1. RbMgAs (rubidium magnesium arsenide) (P213, cubic): HSE06 calculated E_gap 1.32 eV
2. PaU2Se6 (protactinium uranium selenide) (P-62m, hexagonal): HSE06 theoretical density 9.20 g/cm3
3. KYCdO3 (potassium yttrium cadmium oxide) (Cmcm, orthorhombic): r2SCAN+rVV10 ΔHf -2.27 eV/atom
4. Sc3MgNi2B4 (scandium magnesium nickel boride) (Pmmm, orthorhombic): PBE volume 12.2 Å^3/atom
5. Tl2PdTe2 (thallium palladium telluride) (Pbam, orthorhombic): r2SCAN+rVV10 K0 35 GPa
6. CuHgF4 (copper mercury fluoride) (I4/mcm, tetragonal): r2SCAN volume 12.9 Å^3/atom
7. CeRu3B2 (cerium ruthenium boride) (P6/mmm, hexagonal): r2SCAN total magnetic moment per atom 0.00 μ_B/atom
8. Tl2GaTe3O12 (R-3m, rhombohedral): r2SCAN volume 14.3 Å^3/atom
9. EuInGeH (P3m1, trigonal): r2SCAN K0 48 GPa
10. BaZrF6 (barium zirconium fluoride) (R-3, rhombohedral): r2SCAN total magnetic moment per atom 0.00 μ_B/atom
11. intermetallic Fe2Co2RhIr3 (P4/mmm, tetragonal): r2SCAN ΔHf -0.05 eV/atom
12. HeLiBr (P63mc): r2SCAN+rVV10 volume 18.3 Å^3/atom
13. KO (potassium oxide) (Cmce, orthorhombic): PBE total magnetic moment per atom 0.00 μ_B/atom
14. CoTeI (Pmmn, orthorhombic): r2SCAN+rVV10 volume 26.2 Å^3/atom
15. Hf2Ta2Si2O13 (C2, monoclinic): PBE calculated E_gap 4.05 eV
16. Rb2CuSbBr6 (Fm-3m, cubic): HSEsol calculated E_gap 1.07 eV
17. ordered Ba0.5Ca1.5SiO4 (P-3, trigonal): r2SCAN theoretical density 3.85 g/cm3, energy above the lowest-energy combination of other phases 21 meV per atom, cohesive energy Ec 6.18 eV/atom
18. intermetallic PdAuSn8 (C222, orthorhombic): r2SCAN volume 24.8 Å^3/atom
19. PtB (I4/mmm): PBE volume 13.9 Å^3/atom [measured: PtB (P63/mmc): volume 9.91 Å³/atom (diffraction)]
20. Gd3CON (P3m1, trigonal): r2SCAN theoretical density 8.97 g/cm3, cohesive energy Ec 6.33 eV/atom, total DOS at the Fermi energy 0.092 per eV per atom
21. Y3ScO4Br4 (Amm2, orthorhombic): HSE06 calculated E_gap 5.24 eV
22. Ba20Er9NbO36 (barium erbium niobium oxide) (P-3, trigonal): r2SCAN ΔHf -3.21 eV/atom
23. Y2Pt3Zn (Pmc21): r2SCAN ΔHf -1.11 eV/atom
24. CuAu-ordered CuInS2 (P-4m2): PBE ΔHf -0.49 eV/atom [measured: CuInS2 (I-42d): formation enthalpy -222 kJ/mol (give or take 0.034, from 902 to 1,110 K, by Knudsen-cell mass spectrometry)]
25. Rb5Pb2Cr4O8 (rubidium lead chromium oxide) (Cm, monoclinic): r2SCAN+rVV10 volume 23.2 Å^3/atom
26. Na2NiFeO4 (sodium nickel iron oxide) (I-4, tetragonal): r2SCAN+U ΔHf -1.49 eV/atom
27. intermetallic Mg7Mn (Im-3m, cubic): r2SCAN ΔHf 0.06 eV/atom
28. V2O5 (vanadium oxide) (C2/m, monoclinic): r2SCAN+rVV10 theoretical density 3.33 g/cm3, energy above the lowest-energy combination of other phases 81 meV per atom, cohesive energy Ec 5.86 eV/atom [measured: V2O5 (Pmmn): density 3.35 g/cm³ (298 K), cohesive energy 5.6292 eV per atom (0 K)]
29. Ca2Lu2Si2O (I4/mmm): r2SCAN theoretical density 5.36 g/cm3, energy above the lowest-energy combination of other phases 14 meV per atom, cohesive energy Ec 5.00 eV/atom, total DOS at the Fermi energy 0.08 per eV per atom
30. NiAl2S4 (nickel aluminum sulfide) (P-3m1, trigonal): r2SCAN+rVV10 total magnetic moment per atom 0.29 μ_B/atom
31. EuCN2 (I4/mcm): r2SCAN+rVV10 ΔHf -0.98 eV/atom
32. intermetallic SrHg (Pm-3m, cubic): r2SCAN calculated E_gap 0.00 eV